According to GFN1-xTB (tight binding), zirconium molybdenum sulfide (ZrMoS₄) (#160) (remark: doubtful: it relaxed to a cell whose proportions differ from the given one's by over 8%) has a computed band gap of 0.4 eV.
According to r2SCAN, BeZn4S3Te2 (R3m) (+2% biaxial strain in the (10-10) plane) has a computed band gap of 0.7 eV.
At the HSE06 level, LiTiRhSi (F-43m) shows a computed band gap of 1.8 eV.
At the mTASK level, arsenopyrite-type RuSbS shows a computed band gap of 1.2 eV.
At the GLLB-SC level, GeSi₂ (#141) (+2% [100] uniaxial strain, lateral dimensions fixed) shows a computed band gap of 0.7 eV.
According to LDA, SrAlSi (I41md) has a computed band gap of 0.0 eV. Experimentally, SrAlSi (phase not stated) has a band gap of 0 eV (a metal, no gap).
According to HISS, TlInZnSiTe₄ (#23) (+0.5% uniaxial deformation along [100]) has a computed band gap of 0.7 eV.
According to r²SCAN50, AgAlTe₂O₈ (#12) has a computed band gap of 6.3 eV.
At the HLE17 level, magnesium zinc oxide (MgZn₂O₃) (#119) (biaxial ε_∥ = -1.5%, (110) plane) shows a computed band gap of 3.0 eV. In the lab, MgZn2O3 (alloy, P63mc) shows a band gap of 3.99 eV (film, optical transmission).
At the HISS level, zinc nickel silicide (Zn₂NiSi) (#194) shows a computed band gap of 0.0 eV.
At the LDA level, the Al-Zr-Zn compound AlZrZn₂ (#123) shows a computed band gap of 0.0 eV.
According to DD-PBE0, hexagonal lithium peroxide (+1.6% biaxial strain parallel to (101̄0), zero out-of-plane strain) has a computed band gap of 5.8 eV. In experiments on unstrained LiO (P63/mmc), the optical gap is 3.0 eV (powder, 295 K, UV/Vis diffuse reflectance).
According to LDA, Tl₂MoO₂S₂ (#15) (keeping the K₂MoO₂S₂ lattice) has a computed band gap of 1.9 eV.
According to HSE06, Mg2CdO3 (P-3m1) (-1.6% biaxial strain in the (10-10) plane) has a computed band gap of 3.6 eV.
According to r2SCAN, the Ru-Co compound Ru₇Co (#225) has a computed band gap of 0.0 eV.
According to TM, Ta₂TiSi₃C₆ (#156) has a computed band gap of 0.0 eV.
According to HSE06, lithium strontium lead antimonide (Li₂SrPbSb₂) (#164) has a computed band gap of 0.9 eV.
According to PBEsol, magnesium mercury sulfide (MgHgS₂) (#115) has a computed band gap of 1.0 eV.
At the HSE12s level, the Pt-Pb compound Pt₅Pb (#65) shows a computed band gap of 0.0 eV.
At the LDA (VWN) level, molybdenum platinum selenide (MoPtSe₄) (#187) shows a computed band gap of 0.0 eV.
At the r²SCAN+rVV10 level, hafnium niobium carbide (Hf₃NbC₄) (#65) shows a computed band gap of 0.0 eV.
At the r2SCAN level, cobalt palladium silicide (CoPd₃Si₈) (#221) shows a computed band gap of 0.0 eV.
According to HSE06, CdLaLuSiO6 (R3) (on the lattice of MgLaLuSiO6) has a computed band gap of 6.2 eV.
According to r2SCAN, the Zn-Al-Ga compound Zn₉AlGa₂ (#2) has a computed band gap of 0.0 eV.
According to HSE06, gallium aluminum antimonide (Ga₅AlSb₆) (#157) has a computed band gap of 0.8 eV.
At the LDA level, K2SeS (P63mc) (+4.5% biaxial strain in the (0001) plane, other dimensions held) shows a computed band gap of 1.2 eV.
At the HSE06 level, CuSiAsO (R3m) shows a computed band gap of 1.6 eV.
According to DD-r²SCANH, BaSrAlTaO₆ (#216) has a computed band gap of 5.9 eV.
At the MS2 level, Sc2InGaN4 (Pm) (on the lattice of Sc2InAlN4) shows a computed band gap of 1.7 eV.
According to PBEsol0, sodium gallium iodide (Na₂GaI₃) (#71) has a computed band gap of 3.9 eV.
According to DD-RSH-CAM, monoclinic gallium(III) sulfide (#9) (biaxial ε_∥ = -1.2%, (001) plane) has a computed band gap of 3.5 eV. Experiment gives unstrained Ga2S3 (Cc) a band gap of 2.8 eV.
At the LDA level, the Mn-Ga-Sn compound MnGaSn (#107) (biaxial ε_∥ = +0.5%, (001) plane) shows a computed band gap of 0.0 eV.